Q: What does r²SCAN give for ordered Ba$_{0.5}$Sr$_{0.5}$TiO$_3$ in Cm (+1.5% biaxial strain in the (001) plane)?
A: The energy relative to the unstrained structure is 2.178 meV atom⁻¹ and the ⟨σ$_∥$⟩ (tension positive) is 2.125 GPa.

Task: estimate the MACE-MPA-0+D3(BJ) (machine-learned potential) result for ordered ScIn$_{0.5}$Ga$_{0.5}$O$_3$ in P$\bar{3}$m1 (+1.6% biaxial strain in the (0001) plane).
Answer: energy relative to the unstrained structure 6.865 meV atom⁻¹ and ⟨σ$_∥$⟩ (tension positive) 5.394 GPa

Task: estimate the PBEsol result for Ba2ZnTeO6 in Fm-3m (-1% biaxial strain in the (001) plane) (remark: without LO-TO splitting).
Answer: highest phonon wavenumber at q = 0 (without LO–TO splitting) 687 1/cm

Q: What does GW (G0W0 from PBE) give for ordered In$_{0.5}$Al$_{0.5}$N in P3m1 (on the lattice of GaAlN2)?
A: The calculated min. direct gap is 2.609 eV.
Experimentally, In0.5Al0.5N (alloy, wurtzite, P63mc) has an optical gap of 2.56 eV (film, sputtered on sapphire, degenerate n-type 10^20-10^21 cm-3, Burstein-Moss shifted).

Q: What does PBEsol give for Nb$_4$PtZn in C2/m?
A: The calculated energy band gap is 0.00 eV.

Task: estimate the GFN1-xTB (tight binding) result for ordered MoS$_{1.5}$Se$_{0.5}$ in P$\bar{3}$m1 (remark: doubtful: it relaxed to a cell whose proportions differ from the given one's by over 8%).
Answer: calculated energy band gap 0.22 eV
Experiment gives MoS1.5Se0.5 (alloy, P63/mmc) an optical gap of 1.79 eV (1 layer, photoluminescence).

Q: What does rev-vdW-DF2 give for Ge4SSe2Te in Pm (+2.4% uniaxial strain along [100])?
A: The maximum first-shell Ge–neighbour separation r$_{max}$ is 2.618 angstrom and the average strain perpendicular to the loading direction is -0.721 %.

Q: What does PET-OMat-S (machine-learned potential) give for Al3AsSb2 in Imm2 (+1.6% biaxial strain in the (001) plane)?
A: The lowest zone-centre optic mode frequency (negative when imaginary) is 67.10 1/cm.

Task: estimate the PBE result for ordered K$_3$Ta$_{0.5}$Nb$_{0.5}$Se$_8$ in C2 (-1% biaxial strain in the (001) plane).
Answer: maximum first-shell Nb–neighbour separation r$_{max}$ 2.674 angstrom and relative change in the (001) interplanar spacing 1.122 %

Q: What does LDA give for monoclinic As2 Cl2 Sc1 Ta1 in P2/m?
A: The calculated energy band gap is 0.00 eV.

Task: estimate the revPBE result for wurtzite SiGe in P63mc.
Answer: bulk modulus K 71 GPa

Task: estimate the PBEsol result for InGaN2 in P4/mmm (on the lattice of InScN2).
Answer: elastic constant C$_{44}$ 131.5 GPa